1. hexagonal Cd3SrK2 [No. 194]: GGA-PBE average volume per atom 38.1 Å³/atom
2. Cs2Fe2O3Se [Pma2]: r²SCAN net spin moment 0.00 μB per atom
3. monoclinic La2O5C [No. 8]: r2SCAN+rVV10 crystallographic density Dx 5.49 g/cm3, energy relative to the most stable decomposition products 51 meV per atom, cohesion energy 6.84 eV atom⁻¹
4. calcite (CaCO3): GGA-PBE net spin moment 0.00 μB per atom
5. tetragonal TlK2ClF4 [No. 123]: HSE theoretical electronic band gap 2.22 eV
6. CuMnF5 [P-1]: r²SCAN net spin moment 0.43 μB per atom
7. tetragonal VCoKO4 [No. 82]: GGA-PBE enthalpy of formation -1.91 eV atom⁻¹
8. cubic V2NiS4 [No. 227]: GGA-PBEsol crystallographic density Dx 4.48 g/cm3, DOS(EF) 0.67 per eV per atom
9. trigonal Fe2Cl7 [No. 162]: r2SCAN+rVV10 enthalpy of formation -0.89 eV atom⁻¹
10. tetragonal Cu2La4O4S3 [No. 139]: r2SCAN+rVV10 average volume per atom 17.7 Å³/atom
11. rhombohedral Cu3K2CsP2 [No. 166]: r²SCAN average volume per atom 24.6 Å³/atom
12. monoclinic YRbF4 [No. 14]: r²SCAN net spin moment 0.00 μB per atom
13. monoclinic Cr2Li4H13 [No. 12]: r²SCAN average volume per atom 8.0 Å³/atom
14. rhombohedral Zr2Hf6B3Te6 [No. 166]: r2SCAN+rVV10 net spin moment 0.00 μB per atom
15. MnAs [Fm-3m]: HSE crystallographic density Dx 5.83 g/cm3 [lab value: MnAs (phase not stated): density 6.18 g/cm³ (hexagonal)]
16. orthorhombic CsP5 [No. 44], spin-restricted: r2SCAN+rVV10 crystallographic density Dx 2.46 g/cm3, cohesion energy 3.32 eV atom⁻¹
17. Y2PdBi2 [Pn-3m]: GGA-PBE net spin moment 0.00 μB per atom
18. tetragonal CdBiO2I [No. 107]: r2SCAN+rVV10 theoretical smallest direct band-gap energy Eg,dir 2.39 eV [lab value: CdBiO2I (alloy, I4/mmm): band gap 2.52 eV (nanostructure, optical absorption edge)]
19. hexagonal Pt3NiSrB [No. 191]: r²SCAN crystallographic density Dx 12.92 g/cm3, energy relative to the most stable decomposition products 44 meV per atom, cohesion energy 5.56 eV atom⁻¹, DOS(EF) 0.50 per eV per atom
20. rhombohedral RuFeBa2O6 [No. 166]: r²SCAN average volume per atom 13.3 Å³/atom
21. hexagonal MoTiC2 [No. 194], spin-restricted: r²SCAN theoretical electronic band gap 0.00 eV
22. rhombohedral RhNiO3 [No. 148], transition: Curie: PBE linear response linear-response Curie–Weiss temperature ΘCW 307 K, magnon band width W_mag (linear-response method) 284 meV, Dsw (linear response) 601 meV Å²
23. Rb2K4O3 [C2/m]: HSE theoretical electronic band gap 2.95 eV
24. monoclinic Mn2NF [No. 8]: r²SCAN enthalpy of formation -1.29 eV atom⁻¹
25. hexagonal Mn2La2I [No. 194]: r²SCAN crystallographic density Dx 5.84 g/cm3, energy relative to the most stable decomposition products -5 meV per atom, cohesion energy 3.63 eV atom⁻¹, DOS(EF) 0.62 per eV per atom
26. cubic PdCoRb2F6 [No. 225]: HSE HSE06 band gap 2.76 eV
27. hexagonal La2O3 [P-3m1]: GGA-PBEsol enthalpy of formation -3.46 eV atom⁻¹ [lab value: formation enthalpy -428.5 kcal/mol (298 K)]
28. 1212-type Cu2YSr2TlO7: r²SCAN enthalpy of formation -2.10 eV atom⁻¹
29. hexagonal BiPdLa [No. 186]: r2SCAN+rVV10 G-modulus 31 GPa, Young's modulus E 81 GPa [lab value: BiPdLa (half-Heusler, F-43m): Young's modulus 83 GPa (polycrystal, spark plasma sintered, PEM)]
30. Fe7Pt [Im-3m]: GGA-PBE net spin moment 2.38 μB per atom
31. tetragonal Bi2Th6Sb [No. 139]: r2SCAN+rVV10 net spin moment 0.00 μB per atom
32. rhombohedral Pb2Au3P2 [No. 166]: r²SCAN net spin moment 0.00 μB per atom